{"compound": "triclinic CuWO4", "system": "Ca(W) defect, 1 in every 4 substituted", "method": "r²SCAN+D3(BJ)", "remark": "not the ground state; doubtful", "calculated maximum gap around the Fermi energy [eV]": 1.545, "experiment": "undoped CuWO4 (P-1): band gap = 2.3 eV"}
{"compound": "FeAlGe", "space_group": "P42/mmc, tetragonal", "system": "Co(Fe) defect, 1 in every 8 substituted", "method": "PBEsol", "electronic density of states near the Fermi level (within about 0.4 eV) [states/eV per atom]": 0.668}
{"compound": "Ag16SiGe", "space_group": "C2/m, monoclinic", "method": "PBEsol", "formation energy per atom [eV per atom]": 0.04}
{"compound": "WRh3", "space_group": "P63/mmc, hexagonal", "system": "Si(Rh) defect, 1 in every 18 substituted", "method": "HSE06", "electronic density of states near the Fermi level (within about 0.4 eV) [states/eV per atom]": 0.485}
{"compound": "monoclinic FeAsO4", "space_group": "P21/c", "method": "SevenNet-l3i5 (machine-learned potential)", "remark": "not the ground state", "mean atomic volume [Å³/atom]": 13.2, "experiment": "volume = 12.36 Å³/atom (diffraction)"}
{"compound": "Pt2Sn", "space_group": "I4/mmm, tetragonal", "system": "Cu(Pt) defect, 1 in every 16 substituted", "method": "r2SCAN", "electronic density of states near the Fermi level (within about 0.4 eV) [states/eV per atom]": 0.328}
{"compound": "Y3Sn7", "space_group": "Cmmm, orthorhombic", "system": "(100) slab, 8.7 Å thick layer", "method": "LDA", "work function Φ [eV]": 3.86}
{"compound": "Cs2GeBr6", "space_group": "Fm-3m", "system": "(110) surface, 3.8 Å film", "method": "PBEsol", "surface energy γ [J/m2]": 0.12}
{"compound": "SrRuIrGa2", "space_group": "I-4m2, tetragonal", "system": "(100) slab, 12.7 Å thick layer", "method": "HSE03", "work function Φ [eV]": 3.96}
{"compound": "TaPt", "space_group": "Pmma, orthorhombic", "system": "(110) slab, 9.5 Å thick layer", "method": "r²SCAN+rVV10", "work function Φ [eV]": 4.56}
{"compound": "NaMnCl3", "space_group": "R-3, rhombohedral", "system": "(10-11) slab, 5.4 Å thick layer", "method": "PBEsol", "surface energy γ [J/m2]": 0.23}
{"compound": "GeSi3", "space_group": "P3m1, trigonal", "method": "HSE06", "calculated maximum gap around the Fermi energy [eV]": 0.948, "calculated energy of the lowest unoccupied state relative to the highest occupied state [eV]": 0.948}
{"compound": "Ni3Cu2Ga", "space_group": "Cmmm, orthorhombic", "system": "Ga(Cu)^{0} defect, calculated in a cell of 36 atoms", "method": "SOGGA", "electronic density of states near the Fermi level (within about 0.4 eV) [states/eV per atom]": 0.617}
{"compound": "AuNiBi2", "space_group": "P-3m1, trigonal", "system": "(10-10) slab, 3.8 Å thick layer", "method": "r²SCAN+rVV10", "electronic density of states near the Fermi level (within about 0.2 eV) [states/eV per atom]": 0.217}
{"compound": "TaWSi", "space_group": "Pnma, orthorhombic", "system": "Nb(Ta) defect, 1 in every 8 substituted", "method": "WC", "remark": "doubtful: it includes the strain energy of another functional's geometry", "substitution energy E_sub [eV]": -0.14}
{"compound": "VN", "space_group": "I41md, tetragonal", "system": "Pb(V) defect, 1 in every 18 substituted", "method": "PBEsol", "substitution energy E_sub [eV]": 9.15}
{"compound": "NbWMo2", "space_group": "Immm, orthorhombic", "system": "(100) slab, 6.3 Å thick layer", "method": "HSE06", "work function Φ [eV]": 4.05}
{"compound": "NbRhCoGa", "space_group": "I-4m2, tetragonal", "method": "r2SCAN", "lattice constant a [angstrom]": 3.928, "lattice parameter c [angstrom]": 7.147}
{"compound": "Fr2Ni3S4", "space_group": "Fmmm, orthorhombic", "system": "Va(Fr)^{0} defect, calculated in a cell of 36 atoms", "method": "r²SCAN+rVV10", "calculated maximum gap around the Fermi energy [eV]": 1.134, "calculated energy of the lowest unoccupied state relative to the highest occupied state [eV]": 0.000}
{"compound": "WOBr2I2", "space_group": "C2/m, monoclinic", "system": "S(Br) defect, x_S = 25%", "method": "optPBE-vdW", "remark": "doubtful", "electronic density of states near the Fermi level (within about 0.4 eV) [states/eV per atom]": 0.648}
{"compound": "Cd5STe4", "space_group": "Cm, monoclinic", "method": "r2SCAN", "formation energy per atom [eV per atom]": -0.60}
{"compound": "Sc2RuIr", "space_group": "Fm-3m", "system": "(110) surface, 6.7 Å film", "method": "HSE06", "electronic density of states near the Fermi level (within about 0.2 eV) [states/eV per atom]": 0.688}
{"compound": "TiIrZn2", "space_group": "P21/m", "method": "PET-MAD-S 1.6 (machine-learned potential)", "incompressibility [GPa]": 138}
{"compound": "Sr2RuGa", "space_group": "R3m, rhombohedral", "method": "PBEsol", "electronic density of states near the Fermi level (within about 0.4 eV) [states/eV per atom]": 0.692}
{"compound": "Hg3Zn5S4Te4", "space_group": "Pm", "method": "r2SCAN", "lattice constant a [angstrom]": 7.303, "unit cell dimension b [angstrom]": 4.187, "lattice parameter c [angstrom]": 13.92}
{"compound": "Zr4SeS", "space_group": "C2/m, monoclinic", "method": "PET-OMAD-S (machine-learned potential)", "aggregate shear-wave velocity VS [km/s]": 2.760, "Debye temperature derived from elastic moduli [K]": 335.8}
{"compound": "rock-salt SrO", "space_group": "Fm-3m", "system": "Ca substituting for Sr, 1 in 16", "method": "vdW-DF3-opt2", "substitution energy E_sub [eV]": -0.25}
{"compound": "Mg2ScSn3", "space_group": "Cmmm", "system": "(010) surface, 14.3 Å film", "method": "BEEF-vdW", "calculated electronic band gap [eV]": 0.00}
{"compound": "Ga2SiS", "space_group": "I-42d, tetragonal", "system": "(110) slab, 9.8 Å thick layer", "method": "HSE06", "calculated electronic band gap [eV]": 1.47}
{"compound": "BaPb3Ca4Te8", "space_group": "I4/mmm, tetragonal", "method": "WC", "remark": "doubtful: it includes the strain energy of another functional's geometry", "formation energy per atom [eV per atom]": -1.22}
{"compound": "Cd2ZnS2Te", "space_group": "Imm2, orthorhombic", "method": "HSE12+SOC", "calculated electronic band gap [eV]": 1.58}
{"compound": "ScPt9Sn2", "space_group": "P4/mmm, tetragonal", "system": "Bi(Sn) defect, 1 in every 4 substituted", "method": "rVV10", "electronic density of states near the Fermi level (within about 0.4 eV) [states/eV per atom]": 0.436}